Relaxed structures from a DFT study of cubic BN (F-43m) with Ge on 6.25% of the B sites (5.3×10²¹ cm⁻³); periodic array of neutral dopants, at the undoped r2SCAN lattice

They can include metastable forms, forms that only their symmetry keeps from distorting, and reference structures, such as a clean host or a free molecule. Many lattices were held, and may come from another functional.

A doped cell (GeB15N16), relaxed in r2SCAN on the undoped crystal's lattice:
{"group": "I-43m", "cell": {"a": 7.219}, "sites": [["B", "6b", 0, 0, 0.5], ["B", "24g", 0.0015, 0.2552, 0.2552], ["Ge", "2a", 0, 0, 0], ["N", "8c", 0.1408, 0.1408, 0.1408], ["N", "24g", 0.1225, 0.1225, 0.6249]]}
